DFT results

Within r2SCAN, hexagonal GaS is found to have a heat of formation of -0.8 eV per atom. In experiments on GaS (P63/mmc), the formation enthalpy is -194.1 kJ/mol, or -1.006 eV/atom (298 K).
double perovskite Ba2YSbO6 was studied in r2SCAN, where its conduction-band effective mass equals 0.44 m₀.
Within r2SCAN, CrB-type MnB is found to have a V/N of 8 Å³/atom. When MnB (Pnma) is measured, the volume is 8.58 Å³/atom (diffraction).
Within r2SCAN, Lu4 Os1 Ru1 (I422) is found to have a magnetization M of 0.0 μ_B/atom.
ordered Ba0.5Sr0.5Cu (P63mc) was studied in r2SCAN, where its V/N equals 33 Å³/atom.
Cs1 O8 S2 Sb1 (P1) was studied in HSE06, where its calculated Eg (direct) equals 5.77 eV.
B2 C1 Ca1 Pd2 (I4/mmm) was studied in PBEsol, where its heat of formation equals -0.4 eV per atom.
Sr2AsCl (C2/c) was studied in r2SCAN, where its V/N equals 31 Å³/atom.
α-CrO(OH) (R3m) was studied in HSE06+D3, where its largest site-resolved magnetic moment equals 2.43 μB, its magnetization equals 0.00 T and its energy gain of the FM state over the most stable alternative spin configuration equals -11 meV per magnetic atom.
rock-salt BaTe (Fm-3m) (carriers: electrons) was studied in PBEsol, with the gap widened to HSE06's, where its electronic dielectric constant with a scissor shift to the HSE06 band gap equals 5.3 and its static dielectric constant with the band gap corrected to the HSE06 value equals 12.4.
Ar1 Cl3 Hf1 (P63/mmc) was studied in r2SCAN+rVV10, where its width of the transparency window above the lowest plasmon equals 3.22 eV, its width of the photon-energy interval showing hyperbolic behaviour equals 2.05 eV, its chroma √(a*² + b*²) equals 47, its lightness index L* equals 59, its red–green coordinate a* equals 2 and its CIELAB b* equals 47.
Ba3Sn2O7 (I4/mmm) was studied in a calculation of effective masses (r2SCAN on HSE06's structure, without spin-orbit coupling), where its average effective mass of holes equals 3.43 m₀, its electron density-of-states effective mass equals 0.39 m₀, its effective electron mass mn* in the direction of lowest mass equals 0.33 m₀, its electron effective mass in the heaviest direction equals 0.62 m₀, its vertical energy gap from the conduction band edge to the next band up equals 1.84 eV and its valence-band DOS effective mass equals 9.60 m₀.
Cd2 La1 O6 Sb1 (P42/n) was studied in r2SCAN, where its conduction-band effective mass equals 0.29 m₀.
Ca3 Cl2 O6 Se2 (C2/m) was studied in r2SCAN, where its magnetization M equals 0.0 μ_B/atom.
Mn1 Mo6 (R-3) was studied in r2SCAN, where its V/N equals 15 Å³/atom.
Within r2SCAN, As2 Ca1 Cu2 Li1 (P-3m1) is found to have a crystallographic density Dx of 5.34 g/cm³, an energy above the lowest-energy combination of other phases of 4 meV atom⁻¹, a cohesive energy (E_coh) of 3.55 eV per atom and a DOS at EF of 0.42 per eV per atom.